Calculated properties

magnesium hafnium oxide (MgHf2O5) (Cmcm, #63), ε_biax = +0.5% in the (010) plane by DFT (PBE) -> calculated direct band gap 5.045 eV
bismuth scandate (P3m1, #156) by hybrid DFT (HSE06) -> calculated direct band gap 2.425 eV
indium gallium phosphide (InGa2P3) (Imm2, #44), pressurized to 4 GPa by HSE06@PBE -> calculated direct band gap 2.414 eV
AlVO4 (I41/a) by B3LYP -> calculated direct band gap 3.776 eV
ferroelectric orthorhombic hafnium oxide by PBE0@PBE -> calculated direct band gap 7.283 eV [experiment: HfO2 (monoclinic, P21/c): smallest direct gap = 5.61 eV (powder, 300 K, diffuse reflectance)]
Al4P3As (Cm, #8), uniaxial strain ∥ [010]: -3.6% by HSE06@PBE -> calculated direct band gap 2.127 eV
La3NbO7 (Cmcm), +3% biaxial strain in the (001) plane by hybrid DFT (HSE06) -> calculated direct band gap 4.446 eV
Ge2Si3 (R3m, #160) by GFN1-xTB (tight binding) -> calculated direct band gap 0.997 eV
ScBN2 (P3m1, #156), using the AlBN2 cell parameters by DFT (PBEsol) -> calculated direct band gap 1.947 eV
NaAgCl2 (P4/mmm), +2.4% biaxial strain in the (110) plane, other dimensions held by PBE0@PBE -> calculated direct band gap 5.438 eV
In2Al2As3Sb (Pm, #6) by DFT (PBEsol) -> calculated direct band gap 0.365 eV
titanium tin sulfide (TiSnS4) (P-3m1, #164), ε_biax = +0.8% in the (0001) plane by hybrid DFT (HSE06) -> calculated direct band gap 1.194 eV
Al2AsSb (P3m1, #156), using the Ga2AsSb cell parameters by DFT (PBEsol) -> calculated direct band gap 0.548 eV
AlPS4 (P-42c), +2.4% biaxial strain in the (001) plane by DFT-LDA -> calculated direct band gap 2.603 eV
In2SeS, sheet by hybrid DFT (HSE06) -> calculated direct band gap 2.807 eV
InBN2 (P3m1, #156) by PBE0@PBE -> calculated direct band gap 2.543 eV